Simulation summary

| compound | symmetry | system | theory | result | experiment |
|---|---|---|---|---|---|
| rhombohedral BaTiO3 | R3m | +3% biaxial strain in the (0001) plane, other dimensions held | HSE06 | theoretical band gap 4.24 eV | unstrained BaTiO3 (tetragonal perovskite): band gap = 3.2 eV (approximate value) |
| BaSrHf2O6 | No. 123 | at 10 GPa | PBEsol | theoretical smallest direct gap 3.774 eV | - |
| In3Al2As5 | No. 160 | -1% biaxial strain in the (0001) plane | r2SCAN | energy relative to the unstrained cell 2.336 meV/atom; mean in-plane stress, positive in tension -1.434 GPa | - |
| Ni8Ge3Si | No. 44 | at 12 GPa | PBE | theoretical band gap 0.00 eV | - |
| BeSiAs2 | No. 160 | - | PBE | formation energy -0.15 eV/atom | - |
| Zn4Se3O | P-43m | - | PBE | volume 20.3 Å³/atom | - |
| potassium tetrachloropalladate(II) (K2PdCl4) | No. 123 | +1.2% biaxial strain in the (100) plane | HSE06 | theoretical smallest direct gap 2.878 eV | unstrained K2PdCl4 (P4/mmm): optical gap = 1.83 eV (single crystal, 8 K, optical absorption) |
| HfPtS4 | No. 10 | -1.5% biaxial strain in the (100) plane | r²SCAN+D3(BJ) | volume 20.2 Å³/atom | - |